Formula; Space group; System; observed; Functional; Result
Na3Cr2H9; P-3m1; -; -; r2SCAN; calculated lowest direct bandgap 3.37 eV
Ca2NH; Fd-3m; -; -; PBE; calculated lowest direct bandgap 1.69 eV
La2I3; C2/m; -; -; HSE06; calculated lowest direct bandgap 0.77 eV
BiCuSeBr2; Cmcm; no spin; -; HSE06+D3; "calculated lowest direct bandgap 1.28 eV; ρ 7.12 g cm⁻³"
SbBO3; R3c; -; -; HSE06; calculated lowest direct bandgap 4.46 eV
CsI; Cmcm; -; CsI (Pm-3m): band gap = 6.2 eV, density = 4.53 g/cm³; HSE06; "calculated lowest direct bandgap 4.76 eV; ρ 3.98 g cm⁻³; energy relative to competing phases 30 meV per atom"
Li2CaSiO4; I-42m; -; -; HSE06; "calculated lowest direct bandgap 7.70 eV; ρ 2.95 g cm⁻³; energy relative to competing phases -9 meV per atom"
LuHf2TaO8; P1; -; -; r2SCANh; "calculated lowest direct bandgap 5.33 eV; calculated Eg (with SOC) 4.99 eV; ρ 10.47 g cm⁻³; energy relative to competing phases 46 meV per atom"
Ag4VO4Cl; P4/nmm; -; -; HSE06; calculated lowest direct bandgap 1.63 eV
BiBeCl5; P21/c; -; -; r2SCAN+rVV10; calculated lowest direct bandgap 4.02 eV
RbGaSi3As4; Cm; -; -; r2SCAN; calculated lowest direct bandgap 0.93 eV
Rb2SnH6; Fm-3m; -; -; HSE06; calculated lowest direct bandgap 2.80 eV
NaCuZrS3; Cmcm; -; band gap = 1.4 eV (powder, diffuse reflectance); PBE; calculated lowest direct bandgap 0.59 eV
Li2HfI6; C2; -; -; r2SCAN+rVV10; calculated lowest direct bandgap 2.42 eV
monoclinic AlNbO4; C2/m; -; -; r2SCANh; "calculated lowest direct bandgap 5.19 eV; ρ 4.37 g cm⁻³; energy relative to competing phases -29 meV per atom"
SbBr4Cl; P-1; -; -; r2SCAN+D4; calculated lowest direct bandgap 1.12 eV
KSb(AsO4)2; P-3; -; -; HSE06; calculated lowest direct bandgap 4.59 eV
ZnBe2MoN4; I-4; -; -; r2SCANh; "calculated lowest direct bandgap 3.22 eV; ρ 5.01 g cm⁻³"
Li2SnS3; C2/m; -; Li2SnS3 (monoclinic, C2/c): band gap = 2.38 eV, density = 3.507 g/cm³ (X-ray density); HSEsol; "calculated lowest direct bandgap 2.56 eV; ρ 3.59 g cm⁻³; energy relative to competing phases -15 meV per atom"
BaAgAs; P63/mmc; -; -; HSE06; "calculated lowest direct bandgap 0.59 eV; ρ 6.34 g cm⁻³"
Lu(OH)3; Cc; -; -; HSE06; calculated lowest direct bandgap 6.51 eV
CdHfS3; R-3; -; -; HSE06; calculated lowest direct bandgap 2.78 eV
Li2BeSiO4; Pmn21; -; -; HSE06; calculated lowest direct bandgap 7.59 eV
Li2PtH4; I4/mmm; -; -; HSE06; calculated lowest direct bandgap 1.75 eV